Within MACE-MPA-0+D3(BJ) (machine-learned potential), La4Sc3InO12 [P-1] is found to have an average volume per atom of 13.5 Å^3/atom. Within PET-MAD-S 1.6+D3(BJ) (machine-learned potential), InAlSb2 [P-4m2] is found to have an average volume per atom of 31.6 Å^3/atom. tetragonal NaAg$_{2}$CuI$_{4}$ (sodium silver copper iodide) [P-42m, tetragonal] was studied in DFT (r2SCAN), where its average volume per atom equals 35.0 Å^3/atom. Within r2SCAN+rVV10, tetragonal PbO (lead oxide) [P4/nmm, tetragonal] is found to have an average volume per atom of 19.8 Å^3/atom. As measured, PbO (P4/nmm) has a volume of 19.65 Å³/atom (30 K, diffraction). Within DFT (PBEsol), HfSn2SiO8 [Pmmm] is found to have an average volume per atom of 11.3 Å^3/atom. Within PET-MAD-S 1.6 (machine-learned potential), monoclinic Cd$_{3}$PbSn$_{2}$S$_{6}$ (cadmium lead tin sulfide) [Pm, monoclinic] is found to have an average volume per atom of 22.9 Å^3/atom. Within PET-OMat-S (machine-learned potential), rock-salt BiSc [Fm-3m, cubic] is found to have an average volume per atom of 27.5 Å^3/atom. cubic Ge$_{4}$Te$_{3}$S [Pm-3m, cubic] was studied in MS2, where its average volume per atom equals 24.3 Å^3/atom. Within DFT (PBEsol), TaP [I41md] is found to have an average volume per atom of 15.5 Å^3/atom. tetragonal ZrHfGe$_{2}$O$_{8}$ [P422, tetragonal] was studied in MACE-MPA-0 (machine-learned potential), where its average volume per atom equals 10.6 Å^3/atom. coloradoite (HgTe) was studied in PBE+D4, where its average volume per atom equals 35.7 Å^3/atom. In experiments on it, the volume is 33.70 Å³/atom (diffraction). monoclinic Al$_{5}$Ga$_{2}$PAs$_{6}$ [Cm, monoclinic] was studied in optB88-vdW, where its average volume per atom equals 23.2 Å^3/atom. rhombohedral MnCrIr$_{6}$Si$_{8}$ (manganese chromium iridium silicide) [R3, rhombohedral] was studied in DFT (PBEsol), where its average volume per atom equals 13.0 Å^3/atom. tetragonal HfZr$_{3}$O$_{8}$ (hafnium zirconium oxide) [I-42m, tetragonal] was studied in DFT (r2SCAN), where its average volume per atom equals 11.2 Å^3/atom. hexagonal Mg$_{2}$PbS$_{3}$O$_{12}$ [P6$_{3}$/m, hexagonal] was studied in DFT (r2SCAN), where its average volume per atom equals 12.8 Å^3/atom. β-MgCl$_{2}$ [P-3m1, trigonal] was studied in PET-OMAD-S+D3(BJ) (machine-learned potential), where its average volume per atom equals 20.9 Å^3/atom. When it is measured, the volume is 22.68 Å³/atom (diffraction). Within DFT (PBE), orthorhombic SrCu$_{2}$As$_{2}$ (strontium copper arsenide) [Fmmm, orthorhombic] is found to have an average volume per atom of 19.5 Å^3/atom. Within GFN1-xTB (tight binding), Si2Ge3C3 [R3m] is found to have an average volume per atom of 14.7 Å^3/atom. Within DFT-LDA, TiO$_{2}$ (anatase) is found to have an average volume per atom of 11.0 Å^3/atom. When it is measured, the volume is 11.35 Å³/atom (298 K, diffraction). Within DFT (PBEsol), rhombohedral Pb$_{5}$SeTe$_{4}$ [R-3m, rhombohedral] is found to have an average volume per atom of 32.4 Å^3/atom. monoclinic SnGeO$_{4}$ [P2$_{1}$/c, monoclinic] was studied in DFT (PBE), where its average volume per atom equals 11.1 Å^3/atom. Within DFT (PBEsol), InGaN2 [Cm] is found to have an average volume per atom of 13.3 Å^3/atom. Within MACE-MPA-0 (machine-learned potential), SrCuFeO₃ [Amm2] is found to have an average volume per atom of 14.1 Å^3/atom. trigonal Ni$_{3}$FePd$_{5}$Co$_{3}$ intermetallic [P31m, trigonal] was studied in DFT (PBE), where its average volume per atom equals 13.1 Å^3/atom. Within DFT (PBEsol), orthorhombic TaB$_{2}$ (tantalum boride) [Cmmm, orthorhombic] is found to have an average volume per atom of 9.0 Å^3/atom. In experiments on TaB2 (P6/mmm), the volume is 8.90 Å³/atom (diffraction). Within DFT (PBEsol), orthorhombic PtGe$_{2}$ (platinum germanide) [Pnnm, orthorhombic] is found to have an average volume per atom of 17.5 Å^3/atom. In the lab, PtGe2 (Pnnm) shows a volume of 17.39 Å³/atom (diffraction). Within DFT (PBEsol), cubic SnPb$_{3}$F$_{8}$ (tin lead fluoride) [Pm-3m, cubic] is found to have an average volume per atom of 16.8 Å^3/atom. monoclinic Ga$_{3}$AlNAs$_{3}$ [Cm, monoclinic] was studied in GFN1-xTB (tight binding), where its average volume per atom equals 20.1 Å^3/atom. Within DFT (PBEsol), Ga2Sb2SeSTe4 [Imm2] is found to have an average volume per atom of 26.1 Å^3/atom. Within PET-MAD-S 1.6 (machine-learned potential), rhombohedral Zr$_{2}$CN [R-3m, rhombohedral] is found to have an average volume per atom of 12.6 Å^3/atom. Within DFT (r2SCAN), alpha-PbO2-type GeO$_{2}$ is found to have an average volume per atom of 9.2 Å^3/atom. As measured, GeO2 (P42/mnm) has a volume of 9.23 Å³/atom (diffraction). pyrite-type CdS$_{2}$ [Pa-3, cubic] was studied in DFT (PBE), where its average volume per atom equals 22.1 Å^3/atom.